First-principles data

## NbAs2 (C2/m), +1.2% biaxial strain in the (001) plane
PBE0 results
remark: doubtful
computed E$_{gap}$: 0.5 eV
lab value: unstrained NbAs2 (C2/m): band gap 0 eV (a metal, no gap)

## Pd$_2$CuGa (P4/mmm, #123), (001) plane strained biaxially by -1.6%
HISS results
computed E$_{gap}$: 0.0 eV

## MnRhAsO (Pmmn, #59), spin spiral with a rotation angle of 90°
HSE results
computed E$_{gap}$: 0.0 eV

## Ga$_3$BP$_4$ (Amm2, #38)
HSEsol results
computed E$_{gap}$: 1.5 eV

## Ti$_2$CoIrGe$_2$ (Pmc2$_1$, #26)
HSE results
computed E$_{gap}$: 0.0 eV

## In$_3$GaTe$_2$S$_2$ (F222, #22), pressure: 4.5 GPa
HSE results
computed E$_{gap}$: 0.0 eV

## NbMoC$_2$ (P$\bar{6}$, #174)
HSE results
computed E$_{gap}$: 0.0 eV

## Al4CO4 (Cmc21)
M06-HF results
computed E$_{gap}$: 10.2 eV

## Fe$_5$Ir (Amm2, #38)
HSEsol results
computed E$_{gap}$: 0.0 eV

## Ba$_2$Zn$_2$In (C2/c, #15)
HSE results
computed E$_{gap}$: 0.0 eV

## Hf$_3$GeSn$_2$ (P3m1, #156)
HSE results
computed E$_{gap}$: 0.0 eV

## Au$_2$InSeS$_2$ (Cc, #9), using the Cu$_2$InSeS$_2$ cell parameters
HSE results
computed E$_{gap}$: 0.0 eV

## NaLiTa$_2$O$_6$ (R3, #146), R3 configuration, 23% heteroatomic pairs
evGW0@r2SCAN results
computed E$_{gap}$: 5.0 eV

## YZnPb (P6$_3$/mmc, #194), (11$\bar{2}$0) plane strained biaxially by -2.25%
HSE results
computed E$_{gap}$: 0.0 eV

## YSeO$_3$F (P$\bar{1}$, #2)
HSE results
computed E$_{gap}$: 5.5 eV

## hexagonal close-packed Sn
HSE results
computed E$_{gap}$: 0.0 eV
lab value: Sn (α (gray tin)): band gap 0.0 eV

## C$_6$H$_2$F$_2$N$_2$O (P2$_1$2$_1$2$_1$, #19)
DD-r2SCANH results
computed E$_{gap}$: 5.0 eV

## Sc$_5$GeSeS$_4$ (C2/m, #12), (010) plane strained biaxially by +3.6%
r²SCAN results
computed E$_{gap}$: 0.0 eV

## Sr$_2$MgSe$_3$ (P$\bar{3}$m1, #164)
LDA results
computed E$_{gap}$: 1.9 eV

## BaHfS$_4$ (C2/c, #15)
PBEsol0 results
computed E$_{gap}$: 3.5 eV

## SnW$_3$S$_3$Se$_5$ (P3m1, #156)
GFN1-xTB (tight binding) results
remark: doubtful: it relaxed to a cell whose proportions differ from the given one's by over 8%
computed E$_{gap}$: 0.0 eV

## SnSeS (P$\bar{3}$m1, #164)
r2SCAN+D3(BJ) results
computed E$_{gap}$: 1.0 eV
lab value: SnSeS (alloy, P-3m1): band gap 1.59 eV (nanostructure, diffuse reflectance)

## Co2Hf3Ge4 (C2/m)
HSE results
computed E$_{gap}$: 0.0 eV

## Cu$_2$GeSe$_2$Te (Imm2, #44)
r²SCAN results
computed E$_{gap}$: 0.0 eV